With rev-vdW-DF2, we obtain for Nb2Ta (space group C2/m) (+1% uniaxial strain along [100]) a calculated band gap of 0.0 eV.
Calculations on Rh<sub>5</sub>Cu (space group P4/mmm) with HISS yield a calculated band gap of 0.0 eV.
With rev-vdW-DF2, we obtain for Hf5Pt3 (space group P-4m2) (on the lattice of Ti5Pt3) a calculated band gap of 0.0 eV.
Calculations on Pb<sub>3</sub>SSe<sub>2</sub> (space group C2/c) with PET-OMat-S (machine-learned potential) yield a bulk modulus of 47 GPa.
Calculations on Bi<sub>2</sub>LuO<sub>4</sub>F (space group C2/m) with BEEF-vdW yield a volume of 15 Å³/atom.
Calculations on In2Au3As5 (space group R3m) with DFT-PBEsol (remark: without LO-TO splitting) yield a highest zone-center phonon of 208 cm-1.
Calculations on AgFeI<sub>4</sub> (space group I-4) with B1WC (remark: not the ground state) yield a largest spin moment on one atom of 3.737 μB.
With DFT-PBEsol, we obtain for Mn6Se4TeS (space group Cm) a volume of 25 Å³/atom.
With PET-MAD-S 1.6 (machine-learned potential), we obtain for Ge4RuP4 (space group P1) (-3% biaxial strain in the (001) plane) a volume of 18 Å³/atom.
With DFT-PBEsol, we obtain for CaAl<sub>2</sub>Ge<sub>2</sub> (space group C2/m) a volume of 21 Å³/atom. In the lab, CaAl2Ge2 (P-3m1) shows a volume of 21.68 Å³/atom (293 K, diffraction).
Calculations on AuBiO<sub>2</sub> (space group C2/m) with DFT (r2SCAN) (remark: doubtful) yield a hole mass (harmonic mean over directions) of 1.570 m_e.
Calculations on Ba<sub>2</sub>Ag<sub>5</sub>YSe<sub>5</sub>S (space group Cm) with DFT-PBEsol yield a volume of 24 Å³/atom.
Calculations on Zr<sub>2</sub>Ir (space group I4/mcm) with hybrid DFT (HSE06) (remark: without LO-TO splitting) yield a highest zone-center phonon of 206 cm-1.
Calculations on Y4Ir2AgAuC2 (space group I4/mmm) with PBEsol+SOC yield a formation energy of -0.6 eV/atom.
Calculations on Ca<sub>3</sub>Sn (space group Pm-3m) with hybrid DFT (HSE06) yield a density of states within about 0.2 eV of the Fermi level of 0.142 states/eV per atom.
Calculations on Li<sub>3</sub>YSc<sub>2</sub>S<sub>3</sub>Te<sub>3</sub> (space group P31m) (biaxial ε<sub>∥</sub> = -1.6%, (10-10) plane) with hybrid DFT (HSE06) yield a lowest optical phonon at the zone centre (negative if imaginary) of 64.72 cm⁻¹.